[GGA-PBEsol] Co3Mo (I4/mmm), cell parameters taken from MoPt3: magnetization M = 0.68 μB per atom
[PBEsol+SOC] Ge6HfNi6 (P6/mmm), (0001)-plane biaxial strain: +0.75%: computed bandgap = 0.00 eV
[HSE] Ag2Co2CuIr (C2/m): computed bandgap = 0.00 eV
[GGA-PBEsol] Al3BGaN5 (R3m), cell parameters taken from InAl3BN5: electron effective mass m* = 0.41 m0
[GGA-PBEsol] Br6K2NaU (Fm-3m): ρ_calc = 3.744 g/cm3, average nearest-neighbor distance ⟨d_NN⟩ = 3.061 Å, lattice parameter along the a axis = 11.32 Å, average distance from the Br site to its 2 nearest neighbors = 2.831 Å
[HSEsol+SOC] CuTe4Ti2 (C2/m): computed bandgap = 0.00 eV
[evGW0@PBEsol] B2Ge2H12N2 (P21/c), at a pressure of 1 GPa: computed direct gap E_g,dir = 5.969 eV
[TASK] Cu2HgZrS2Te2 (C2), -1.5% uniaxial strain along [001]: computed bandgap = 0.52 eV
[GGA-PBEsol] Pt3SSe3Te2 (Cm): lattice parameter along the a axis = 19.84 Å, lattice constant b = 3.826 Å, c = 4.986 Å, ρ_calc = 9.734 g/cm3, average nearest-neighbor distance ⟨d_NN⟩ = 2.515 Å, β (conventional cell) = 90.68 deg
[rev-vdW-DF2] SnPt2MoSe8 (P2/m): enthalpy of formation = -0.31 eV per atom
[r²SCAN] Nb2Os3Sn2 (R3m): photon energy at which the absorption coefficient reaches 10 μm⁻¹ = 1.410 eV, optical reflectance for 589 nm light = 55.53 %, 589 nm refractive index = 5.834, optical constant k at λ = 589 nm = 2.403, 193 nm refractive index = 1.522, optical constant k at λ = 193 nm = 2.524
[PET-OMat-S (machine-learned potential)] TaAg (P4/mmm): volume = 17.6 A^3/atom
[GGA-PBEsol] In2Ga2SbTe3 (Imm2): ρ_calc = 6.860 g/cm3, average nearest-neighbor distance ⟨d_NN⟩ = 2.912 Å, lattice parameter along the a axis = 5.958 Å, lattice constant b = 5.981 Å, c = 11.87 Å, average distance from the Ga site to its 6 nearest neighbors = 2.956 Å
[r²SCAN] GaAs (P63/mmc): ρ_calc = 6.285 g/cm3, average nearest-neighbor distance ⟨d_NN⟩ = 2.674 Å, lattice parameter along the a axis = 3.737 Å, c = 6.318 Å, average distance from the Ga site to its 6 nearest neighbors = 2.674 Å; vs observed: GaAs (zincblende, F-43m): density = 5.31 g/cm³ (300 K)
[SevenNet-l3i5 (machine-learned potential)] Br2ClTl3 (P-3m1): enthalpy of formation = -0.99 eV per atom
[HSE06+D3(BJ)] C34H20F4O2 (P-1), at a pressure of 4.5 GPa: volume = 8.2 A^3/atom; vs observed: C34H20F4O2 (P-1) at ambient pressure: volume = 10.09 Å³/atom (93 K, diffraction)